{"formula": "tetragonal ZnSn2CuO4", "sg": "P4mm, tetragonal", "case": "at 6 GPa", "xc": "r2SCAN+rVV10", "atomic volume [Å³ per atom]": 12.8}
{"formula": "As3Sb", "sg": "Pm", "case": "-0.8% uniaxial strain along [001]", "xc": "PBEsol", "atomic volume [Å³ per atom]": 23.1}
{"formula": "diamond-cubic Ge", "sg": "Fd-3m", "case": "at 1.5 GPa", "observed": "Ge (Fd-3m) at ambient pressure: volume 22.64 Å³/atom (298 K, diffraction)", "xc": "PET-OMAD-S (machine-learned potential)", "atomic volume [Å³ per atom]": 22.3}
{"formula": "rhombohedral FeCo", "sg": "R-3m, rhombohedral", "observed": "FeCo (Pm-3m): volume 11.66 Å³/atom (diffraction)", "xc": "PBE", "atomic volume [Å³ per atom]": 11.3}